Computed values

According to PBEsol, potassium pentaselenide (Cmcm, orthorhombic) (compare: mixture) has a volume in PBEsol of 27.62 Å³ per atom and a formation energy in PBEsol of -0.594 eV per atom.
Experimentally, Cu2SrSi2 (I4/mmm) has a volume of 17.64 Å³/atom (diffraction). According to PBEsol, Cu₂SrSi₂ (I4/mmm, tetragonal) (compare: mixture) has a volume in PBEsol of 16.82 Å³ per atom and a formation energy in PBEsol of -0.403 eV per atom.
According to PBEsol, BiPbLi₂ (Fm-3m, cubic) (compare: mixture) has a volume in PBEsol of 22.35 Å³ per atom and a formation energy in PBEsol of -0.364 eV per atom.
At the PBEsol level, Pd₆Y₂B (P4/mmm, tetragonal) (compare: structure) shows a volume in PBEsol of 15.90 Å³ per atom and a formation energy in PBEsol of -0.805 eV per atom.
According to PBEsol, Sn₅Ca₂Sb (P4/mmm, tetragonal) (compare: mixture) has a volume in PBEsol of 25.88 Å³ per atom and a formation energy in PBEsol of -0.447 eV per atom.
According to PBEsol, SnZn₃Cu₂Pd₂ (R-3m, rhombohedral) (compare: mixture) has a volume in PBEsol of 14.19 Å³ per atom and a formation energy in PBEsol of -0.280 eV per atom.
In experiments on LaAg2In (Fm-3m), the volume is 22.90 Å³/atom (diffraction). According to PBEsol, LaAg2In (Fm-3m) (compare: mixture) has a volume in PBEsol of 22.45 Å³ per atom and a formation energy in PBEsol of -0.375 eV per atom.
At the PBEsol level, V₂ZrH₃ (R-3m, rhombohedral) (compare: mixture) shows a volume in PBEsol of 9.39 Å³ per atom and a formation energy in PBEsol of -0.375 eV per atom.
According to PBEsol, Ga₂GeO₅ (C2/m, monoclinic) (compare: mixture) has a volume in PBEsol of 11.68 Å³ per atom and a formation energy in PBEsol of -1.843 eV per atom.
As measured, Cr5B3 (I4/mcm) has a volume of 9.91 Å³/atom (diffraction) and a formation enthalpy of -248.9 kJ/mol (tetragonal, 298 K). According to PBEsol, Cr₅B₃ (I4/mcm, tetragonal) (compare: mixture) has a volume in PBEsol of 8.92 Å³ per atom and a formation energy in PBEsol of -0.468 eV per atom.
At the PBEsol level, cubic calcium hexafluorozirconate (compare: mixture) shows a volume in PBEsol of 19.26 Å³ per atom and a formation energy in PBEsol of -3.844 eV per atom.
As measured, KBrO3 (R3m) has a volume of 16.95 Å³/atom (diffraction) and a formation enthalpy of -360.2 kJ/mol (298 K). At the PBEsol level, potassium bromate (R3m, rhombohedral) (compare: mixture) shows a volume in PBEsol of 16.78 Å³ per atom and a formation energy in PBEsol of -0.693 eV per atom.
According to PBEsol, Th₅SbTe₄ (I4/m, tetragonal) (compare: mixture) has a volume in PBEsol of 30.52 Å³ per atom and a formation energy in PBEsol of -1.014 eV per atom.
At the PBEsol level, PdY₅Te₄ (R-3m, rhombohedral) (compare: mixture) shows a volume in PBEsol of 27.37 Å³ per atom and a formation energy in PBEsol of -1.256 eV per atom.
Measurements on AgReO4 (I41/a) find a formation enthalpy of -736.38 kJ/mol. Measurements on AgReO4 (I41/a) find a volume of 14.18 Å³/atom (297 K, diffraction). At the PBEsol level, silver perrhenate (P3₁21, trigonal) (compare: structure) shows a volume in PBEsol of 23.40 Å³ per atom and a formation energy in PBEsol of -1.233 eV per atom.
At the PBEsol level, Tc2AlSi2 (I4/mmm) (compare: mixture) shows a volume in PBEsol of 13.12 Å³ per atom, a formation energy in PBEsol of -0.642 eV per atom and a largest moment on an atom in PBEsol of 0.00 μB.